First-principles data

With SevenNet-l3i5 (machine-learned potential), we obtain for Ni a bulk elastic modulus of 216 GPa. Measurements on Ni (Fm-3m) find a bulk modulus of 186 GPa.

Calculations on Ga2Al3P2As3 (Imm2, #44) with PBEsol yield a bulk elastic modulus of 77 GPa.

With PET-OMat-S (machine-learned potential), we obtain for ordered Zn0.5Cd0.5S (P-4m2, #115) a bulk elastic modulus of 60 GPa.

Calculations on InN (F-43m) with PBEsol+D3(BJ) yield a bulk elastic modulus of 144 GPa. In experiments on InN (wurtzite, P63mc), the bulk modulus is 126 GPa.

Calculations on Sn3S4Se2 (C2/m) with SevenNet-0+D3(BJ) (machine-learned potential) yield a bulk elastic modulus of 27 GPa.

With PBEsol, we obtain for ScSiGeNbO8 (I-4m2) a bulk elastic modulus of 214 GPa.

With MACE-MPA-0 (machine-learned potential), we obtain for Nb2W3Mo2 (Fmm2, #42) a bulk elastic modulus of 288 GPa.

Calculations on rock-salt AlAs (Fm-3m) with PET-MAD-S 1.6 (machine-learned potential) yield a bulk elastic modulus of 87 GPa. Measurements on AlAs (zincblende, F-43m) find a bulk modulus of 74 GPa.

Calculations on SnGeSi2O8 (P1, #1) with MACE-MPA-0 (machine-learned potential) yield a bulk elastic modulus of 37 GPa.

With SevenNet-l3i5 (machine-learned potential), we obtain for MgCd2Zn3O6 (R3) a bulk elastic modulus of 110 GPa.

Calculations on Hf3Zr3N6S2O (Cm, #8) with MACE-MPA-0+D3(BJ) (machine-learned potential) yield a bulk elastic modulus of 168 GPa.

With MACE-MPA-0 (machine-learned potential), we obtain for ordered Ga0.2Al0.8As (Imm2, #44) a bulk elastic modulus of 81 GPa.

Calculations on Ag2Ni3Sn2 (C2/m, #12) with PET-OMat-S (machine-learned potential) yield a bulk elastic modulus of 86 GPa.

With r2SCAN, we obtain for Mg2CdZn3O6 (P3m1) a bulk elastic modulus of 175 GPa.

With PET-OMat-S+D3(BJ) (machine-learned potential), we obtain for ordered In0.5Ga0.5Se (P63mc, #186) a bulk elastic modulus of 30 GPa.

Calculations on Ti4W2NbMoSi8 (Amm2, #38) with PET-OMAD-S (machine-learned potential) yield a bulk elastic modulus of 171 GPa.

Calculations on CaF2-type CoSi2 with PET-OMat-S (machine-learned potential) yield a bulk elastic modulus of 178 GPa. Experiment gives CoSi2 (Fm-3m) a bulk modulus of 158 GPa (298 K, 660 A film on Si(100), from fitted C11 and C12, Brillouin scattering).

With PET-OMat-S (machine-learned potential), we obtain for W6Cr7 (R-3m, #166) a bulk elastic modulus of 246 GPa.

With PET-OMAD-S (machine-learned potential), we obtain for ZrTiV2Si8 (C222) a bulk elastic modulus of 148 GPa.

Calculations on W2MoSi6 (Fmmm) with SevenNet-0 (machine-learned potential) yield a bulk elastic modulus of 215 GPa.

With PET-OMat-S+D3(BJ) (machine-learned potential), we obtain for ordered CdS0.5Se0.5 (P3m1, #156) a bulk elastic modulus of 53 GPa.

With PET-MAD-S 1.6 (machine-learned potential), we obtain for InGaAl4N6 (Cm, #8) a bulk elastic modulus of 190 GPa.

Calculations on Co3Pd (Imm2, #44) with MACE-MPA-0 (machine-learned potential) yield a bulk elastic modulus of 186 GPa.

Calculations on In3Ga4AlN8 (Pm, #6) with GFN1-xTB (tight binding) yield a bulk elastic modulus of 89 GPa.

Calculations on Fe3Ni2 (C2/m, #12) with EAM (force field) yield a bulk elastic modulus of 212 GPa. Measurements on Fe0.60Ni0.40 (alloy, Fm-3m) find a bulk modulus of 129 GPa (paramagnetic-state modulus).

With PET-OMAD-S+D3(BJ) (machine-learned potential), we obtain for ordered SiSe1.5S0.5 (Cm, #8) a bulk elastic modulus of 19 GPa.

Calculations on MgCd2ZnTe2S2 (P1, #1) with PET-OMat-S (machine-learned potential) yield a bulk elastic modulus of 45 GPa.

With MACE-MPA-0 (machine-learned potential), we obtain for Cr2TaNbO8 (Imm2) a bulk elastic modulus of 208 GPa. Experimentally, Cr2TaNbO8 (alloy, P42/mnm) has a bulk modulus of 175 GPa (impulse excitation).

Calculations on TaW2Mo2 (C2/m) with PET-OMat-S (machine-learned potential) yield a bulk elastic modulus of 257 GPa.

With rigid-ion Morse (force field), we obtain for ilmenite MgSnO3 a bulk elastic modulus of 150 GPa.

With PBEsol, we obtain for Sn5SiC6 (P31m, #157) a bulk elastic modulus of 148 GPa.

With EAM (force field), we obtain for Fe2Co3PtNi2 (R3m, #160) a bulk elastic modulus of 161 GPa.